Calculated properties

crystal & symmetry & case & theory & remark & result & experiment \\
\hline
TiV5Pt2 & P-4m2 & - & MACE-MPA-0 (machine-learned potential) & - & transverse speed of sound in a polycrystal 2.860 km/s; elastic Debye temperature 392.1 K & - \\
Mo2Ga2C & P63/mmc & Si substituting for Mo, 1 in 16 & DFT-r2SCAN & doubtful & substitution energy 2.84 eV & - \\
WIrCo$_2$ & - & thin film exposing the (010) face, thickness ≈ 9 Å, indexed as {10-10} in the underlying hexagonal cell, Rh substituted for the outermost Ir & PBEsol+DMFT & - & largest lasting moment of a d shell in the paramagnet 0.322 μB; largest instantaneous moment of a d shell 1.503 μB; mass enhancement of the quasiparticles 1.406 & - \\
tetragonal BaTiO3 & P4mm & Sr substituting for Ba, 1 in 8 & DFT-r2SCAN & - & lattice constant a 3.965 Å; lattice constant c 4.085 Å; mean distance from the doped site to its 12 nearest neighbours 2.803 Å; change in volume per atom -1.051 % & - \\
(11-20)-oriented RuIr surface & P-6m2 & t$_{film}$ = 6.8 Å & rev-vdW-DF2 & - & calculated band gap 0.00 eV & - \\
Hf$_7$TaC$_6$N$_2$ & Cm & $\mathrm{Ta_{Hf}}^{0}$ (site 6 of 7), 48-atom supercell & DFT-r2SCAN & - & density of states within about 0.4 eV of the Fermi level 0.207 states/eV per atom & - \\
YbFeGe & C2/m & - & DFT-PBEsol & - & lattice constant a 9.885 Å; lattice constant b 4.095 Å; lattice constant c 6.836 Å; density 9.733 g/cm³; mean distance to the nearest neighbour 2.507 Å; β of the conventional cell 132.0 ° & a = 10.607, b = 3.904, c = 6.715 Å (single crystal, single-crystal X-ray diffraction, on the paper's own axes) \\
NiNbGe2 & P4/nmm & - & DFT-r2SCAN & - & volume 14.8 Å³ per atom & - \\
(110)-oriented Ga$_2$SiS surface & I-42d & t$_{film}$ = 9.8 Å & PBEsol+D3(BJ) & - & ionization potential 5.16 eV & - \\
Y$_5$AgIn$_4$ & P4/mmm & - & BLYP & - & density of states within about 0.2 eV of the Fermi level 0.734 states/eV per atom & - \\
silicon carbide & R3m & 2D form, 2 monolayers & TASK & doubtful & electron affinity 2.01 eV & SiC (6H, P63mc): electron affinity = 3.3 eV \\
Cu2HgGeS2Te2 & Fmm2 & Zn substituting for Cu, 1 in 8 & DFT-PBEsol & - & substitution energy -0.22 eV & - \\
Li$_4$ZnCdGe$_2$S$_8$ & Amm2 & - & rev-vdW-DF2 & doubtful: it includes the strain energy of another functional's geometry & energy of mixing from Li2CdGeS4 and Li2ZnGeS4 in the I-42m structure 4.880 meV/atom & - \\
Sr3MgIn2 & P2/m & - & DFT-r2SCAN & - & volume 34.3 Å³ per atom & - \\
MgCdHg2Te4 & R3m & - & DFT-r2SCAN & - & volume 35.0 Å³ per atom & - \\
Fe$_6$In$_2$B & P-62m & - & DFT (LDA) & - & volume 12.3 Å³ per atom & - \\